We ran rVV10 on orthorhombic PdSe$_2$ and found that its Debye temperature from elastic constants is 185.9 K. We ran GGA-PBE on MgZnF4 (Cmmm) and found that its V/N is 12.0 Å3/atom. When PbCaHf$_2$O$_6$ (Pmm2) is calculated with GGA-PBEsol, the V/N is 13.8 Å3/atom. We ran PBE+D3(BJ) on trigonal WVS3Se (P3m1) and found that its V/N is 17.6 Å3/atom. We ran GGA-PBEsol on MgZn$_2$O$_3$ (R3) and found that its calculated direct band gap is 1.425 eV. Experiment gives MgZn2O3 (alloy, P63mc) a band gap of 3.99 eV (film, optical transmission). We ran PW91 on Cs2SrV4O12 (P4/mmm) (+3% uniaxial strain along [001]) and found that its calculated direct band gap is 2.567 eV. When TaWCN (Cm) is calculated with GGA-PBE, the density of states N(E) averaged over approximately E$_F$ ± 0.2 eV is 0.095 states/eV per atom. We ran GW (G0W0@PBEsol) on MgHgTe$_2$ (R3m) and found that its calculated energy gap is 0.75 eV. We ran GGA-PBE on a 2D slab of PbSn$_3$O$_4$ (remark: doubtful) and found that its IP is 4.65 eV. When Hf$_3$Fe$_6$Sn$_2$C (P$\bar{3}$m1) is calculated with GGA-PBEsol, the formation energy per atom is 0.11 eV/atom. When ZrSi4C3Ge2 (P3m1) is calculated with GGA-PBEsol, the V/N is 13.8 Å3/atom. We ran GGA-PBE on InCo$_3$BiS$_2$ (R$\bar{3}$m) (biaxially strained by -1.5% in the (0001) plane) and found that its density of states N(E) averaged over approximately E$_F$ ± 0.2 eV is 0.381 states/eV per atom, its spin polarisation in the vicinity of the Fermi level is 53.22 % and its maximum local spin moment is 0.332 μB. We ran GGA-PBE on Y$_2$Ni$_3$Ga$_9$ (Cmcm) and found that its net spin moment is 0.00 Bohr magnetons per atom. We ran revPBE on RhCo$_4$Ag (P$\bar{6}$) and found that its net spin moment is 1.33 Bohr magnetons per atom. We ran GGA-PBE on L12 FePd$_3$ and found that its V/N is 14.7 Å3/atom. When BaCaMg$_4$As$_4$ (P2/m) is calculated with PET-OMAD-S (machine-learned potential), the shear modulus (VRH average) is 32.47 GPa, the Young's modulus (Voigt–Reuss–Hill average) is 79.44 GPa, the ν$_H$ is 0.223, the longitudinal acoustic velocity (polycrystalline average) is 4.869 km/s, the polycrystalline shear wave velocity is 2.906 km/s and the Debye temperature from elastic constants is 328.4 K.